First-principles data

At the DFT (r2SCAN) level, HfTiPt9In (I4/mmm) shows a V/N of 16 A^3/atom.
At the DFT (r2SCAN) level, BaLuCuTe3 (Cmcm) shows a V/N of 31 A^3/atom.
According to DFT (r2SCAN), CuInGe2O6 (R3) has a V/N of 11 A^3/atom.
At the r²SCAN-L level, ordered Sn0.5Ge0.5In2Se4 (R3m) shows a V/N of 28 A^3/atom.
At the SevenNet-0 (machine-learned potential) level, Bi2S2Te (I4/mmm) shows a V/N of 27 A^3/atom.
According to SevenNet-0 (machine-learned potential), Li3NbO4 (I-43m) has a V/N of 10 A^3/atom. When it is measured, the volume is 9.30 Å³/atom (295 K, diffraction).
At the DFT (r2SCAN) level, ordered PbS0.4Se0.4Te0.2 (C2/m) shows a V/N of 29 A^3/atom.
At the HSE06+D3 level, C2H8FN4O4P (Cc) shows a V/N of 9 A^3/atom. In the lab, C2H8FN4O4P (Cc) shows a volume of 9.40 Å³/atom (120 K, diffraction).
At the MS-B86bl level, MgSc2Se4 (P-42m) shows a V/N of 31 A^3/atom.
According to SevenNet-l3i5 (machine-learned potential), Nb5W4Cr (P4/mmm) has a V/N of 17 A^3/atom.
According to DFT-PBEsol, ordered Ta0.75Nb0.25Co2Ga (Pm-3m) (antiferromagnetic order between adjacent (110) planes) has a V/N of 13 A^3/atom.
At the PET-OMAD-S+D3(BJ) (machine-learned potential) level, AuInGeS4 (I-4) shows a V/N of 22 A^3/atom.
According to DFT (r2SCAN), Zr7PtSi8 (Cm) has a V/N of 18 A^3/atom.
At the DFT-PBEsol level, VGe2 (P6_222) (biaxially strained by +1% in the (0001) plane) shows a V/N of 14 A^3/atom.
According to r²SCAN+D3(BJ), 4Hb-TaS2 has a V/N of 19 A^3/atom. As measured, TaS2 (Fmm2) has a volume of 35.06 Å³/atom (diffraction).
At the DFT (r2SCAN) level, Ti2AuAg (Pmm2) shows a V/N of 17 A^3/atom.
According to r²SCAN+D3(BJ), IF5 (Cmc2_1) (biaxially strained by +2% in the (001) plane) has a V/N of 16 A^3/atom. Experimentally, unstrained IF5 (C2/c) has a volume of 15.91 Å³/atom (diffraction).
According to DFT (r2SCAN), BaPb2 (Pnma) has a V/N of 39 A^3/atom.
At the r²SCAN+SOC level, ZnPo (F-43m) shows a V/N of 32 A^3/atom. When it is measured, the volume is 31.39 Å³/atom (diffraction).
According to DFT (r2SCAN), AlGaO3 (C2/c) (-0.8% biaxial strain in the (001) plane) has a V/N of 10 A^3/atom.
At the DFT-PBEsol level, Pt2PbGe2 (P6_3/mmc) shows a V/N of 20 A^3/atom.
According to DFT-PBEsol, W2Ir3Co3 (P-6m2) (biaxially strained by +0.75% in the (11-20) plane) has a V/N of 13 A^3/atom.
According to PET-MAD-S 1.6+D3(BJ) (machine-learned potential), CCl3F3Ge (C2/m) has a V/N of 21 A^3/atom.
At the PET-OMat-S (machine-learned potential) level, PtNi3 (I4/mmm) shows a V/N of 12 A^3/atom.